At the hybrid DFT (HSE06) level, SrO2 (Pa-3) shows a calculated band gap of 5.20 eV. At the Boltzmann equation in PET-OMat, on a structure that the potential relaxed and DFT didn't level, Ni2GeO4 (Fd-3m, #227) (temperature: 300) shows an average phonon thermal conductivity at 300 K from Boltzmann transport with an ML potential of 28.69 W/(m K), a lattice thermal conductivity along the most conductive direction at 300 K from the Boltzmann transport equation with a machine-learned potential of 28.69 W/(m K), a min. principal κL (300 K, BTE, MLIP) of 28.69 W/(m K), a κph anisotropy ratio (max/min, 300 K, MLFF + BTE) of 1.00, a mean phonon thermal conductivity κph at 300 K for isotopically pure material (Boltzmann transport, machine-learned force field) of 29.57 W/(m K) and an average fractional linewidth Γ/ω at T = 300 K from the phonon BTE with an ML potential of 1.10 %. According to hybrid DFT (HSE06), V5O4S (P63/mmc) has a calculated minimum direct band gap of 2.89 eV. According to hybrid DFT (HSE06), PtRh2O5 (C2/c, #15) has a calculated minimum direct band gap of 1.49 eV, a ρ of 9.28 g/cm3 and an energy relative to competing phases of 89 meV atom⁻¹. According to DFT (r2SCAN), LaCo3O6 (Cmcm, #63) has a formation enthalpy of -1.96 eV atom⁻¹. At the hybrid DFT (HSE06) level, HgBe5I12 (P1, #1) shows a highest principal lattice thermal conductivity at 300 K from the Peierls–Boltzmann equation with the HSE06 hybrid functional of 0.29 W/(m K). According to Boltzmann equation in r2SCAN+U, LiCuO2 (C2/m, #12) (temperature: 300) has an average lattice thermal conductivity at 300 K from the Boltzmann transport equation with r2SCAN+U of 15.41 W/(m K), a lattice thermal conductivity along the least conductive direction at 300 K (r2SCAN+U) of 5.75 W/(m K), a lattice thermal conductivity anisotropy κ_max/κ_min at 300 K (r2SCAN+U) of 5.7, a r2SCAN+U average phonon linewidth-to-frequency ratio at 300 K of 3.6 % and a coherence fraction κC/κL at 300 K (r2SCAN+U, BTE) of 2.05 %. According to DFT (r2SCAN), ordered Ba3V2Se0.5S7.5 (R3c, #161) has a bulk modulus K of 22 GPa. When VPt3 (Pm-3m) is measured, the saturation moment per atom is 0.025 μB (4.2 K, high-field magnetization to 150 kOe). When VPt3 (phase not stated) is measured, the ordered moment is 1 μB (for V, 1.7 K, atomically ordered). At the DFT (r2SCAN) level, VPt3 (P63/mmc) shows a maximum on-site magnetic moment of 1.34 μB, a μ0M of 0.00 T, a Fermi-level spin polarization magnitude of 0.00 % and a ferromagnetic stabilization energy relative to the lowest competing magnetic order of -8.4 meV per magnetic atom. According to r2SCAN+U, Ca10V6O25 (P-6) has a net magnetization of 0.00 Bohr magnetons per atom. At the DFT (r2SCAN) level, LiAl7 (Fm-3m, #225) shows a formation enthalpy of -0.03 eV atom⁻¹. According to DFT (r2SCAN), LiCuSb (P3m1, #156) (no spin) has a formation enthalpy of -0.34 eV atom⁻¹. At the DFT (r2SCAN) level, the Ca2Ti3O8(0001) surface (R-3m, #166) shows a surface formation energy of 1.03 J/m2. According to Meep, on r2SCAN+rVV10 with the gap of HSE06, RhSbAs (P21/c, #14) has a WGP extinction ratio at 365 nm of 48.2 dB and a pass-axis transmittance of the wire grid at 365 nm of 59 %. According to DFT (PBEsol), Mo3Tc4Ge (Im-3m, #229) has a formation enthalpy of 0.01 eV atom⁻¹. At the DFT (r2SCAN) level, the Li5Ni4GaTi2O12(0 1 1) surface (C2, #5) (remark: may be polar) shows a surface formation energy of 1.31 J/m2.